{"compound": "ordered In0.25Ga0.25Al0.5Sb", "space_group": "R3m, no. 160", "method": "SevenNet-l3i5 (machine-learned potential)", "softest optical mode frequency at q = 0 (negative if unstable) [cm-1]": 27.97}
{"compound": "Ga2AlAs3", "space_group": "P3m1, no. 156", "system": "in the unit cell of In2AlAs3", "method": "SevenNet-l3i5 (machine-learned potential)", "softest optical mode frequency at q = 0 (negative if unstable) [cm-1]": 61.92}
{"compound": "Cu2ZnSnO4", "space_group": "P-3m1, no. 164", "method": "MACE-MPA-0 (machine-learned potential)", "softest optical mode frequency at q = 0 (negative if unstable) [cm-1]": 41.15}
{"compound": "SiGe7", "space_group": "Amm2", "method": "PET-MAD-S 1.6 (machine-learned potential)", "softest optical mode frequency at q = 0 (negative if unstable) [cm-1]": 59.98}
{"compound": "Al3As2P", "space_group": "P3m1, no. 156", "method": "PBEsol", "softest optical mode frequency at q = 0 (negative if unstable) [cm-1]": 65.32, "mean clamped-ion dielectric constant": 9.108, "n∞ (orientational average)": 3.018, "birefringence Δn (ne − no)": -0.002}
{"compound": "ordered Sn0.125Si0.375Ge0.5", "space_group": "P-4m2, no. 115", "system": "+1.6% uniaxial strain parallel to [001]", "method": "PBE", "softest optical mode frequency at q = 0 (negative if unstable) [cm-1]": 55.05}
{"compound": "ordered InTe0.25Se0.25S0.5", "space_group": "P3m1, no. 156", "method": "PBE+D3(BJ)", "softest optical mode frequency at q = 0 (negative if unstable) [cm-1]": 17.50}
{"compound": "ordered Mg0.75Zn0.25O", "space_group": "Pm-3m, no. 221", "system": "biaxially strained by +1% in the (001) plane", "method": "PBE", "softest optical mode frequency at q = 0 (negative if unstable) [cm-1]": 170.6}
{"compound": "ordered CeSn0.5Si0.5O4", "space_group": "I-4m2, no. 119", "system": "(110) in-plane biaxial strain of +2%, no out-of-plane cell relaxation", "method": "SevenNet-0 (machine-learned potential)", "softest optical mode frequency at q = 0 (negative if unstable) [cm-1]": 51.35}
{"compound": "Ga4P3As", "space_group": "Amm2", "system": "at 3 GPa", "method": "PBE", "softest optical mode frequency at q = 0 (negative if unstable) [cm-1]": 64.62, "mean clamped-ion dielectric constant": 10.97, "n∞ (orientational average)": 3.312}
{"compound": "ordered Ta0.25Nb0.75O2", "space_group": "C2/m, no. 12", "method": "MACE-MPA-0 (machine-learned potential)", "softest optical mode frequency at q = 0 (negative if unstable) [cm-1]": -165.6}
{"compound": "ordered Mg0.2Cd0.4Zn0.4S", "space_group": "C2/m, no. 12", "method": "MACE-MPA-0 (machine-learned potential)", "softest optical mode frequency at q = 0 (negative if unstable) [cm-1]": -97.01}
{"compound": "IrRuNi2Si4", "space_group": "Pm", "method": "PET-OMat-S (machine-learned potential)", "softest optical mode frequency at q = 0 (negative if unstable) [cm-1]": 121.0}
{"compound": "ordered Mg0.5Cd0.5Sc2Al", "space_group": "R-3m, no. 166", "method": "PET-OMat-S (machine-learned potential)", "softest optical mode frequency at q = 0 (negative if unstable) [cm-1]": 88.20}
{"compound": "KBe2BO3F2", "space_group": "R32, no. 155", "method": "PBEsol", "softest optical mode frequency at q = 0 (negative if unstable) [cm-1]": 78.00, "mean clamped-ion dielectric constant": 2.221, "n∞ (orientational average)": 1.490, "birefringence Δn (ne − no)": -0.092, "lab value": "refractive index 1.487 (at 400 nm, in the basal plane), size of the birefringence 0.088 (at 400 nm, optically negative)"}
{"compound": "BiPb2TaO6", "space_group": "Fm-3m, no. 225", "method": "PBE", "softest optical mode frequency at q = 0 (negative if unstable) [cm-1]": -207.9}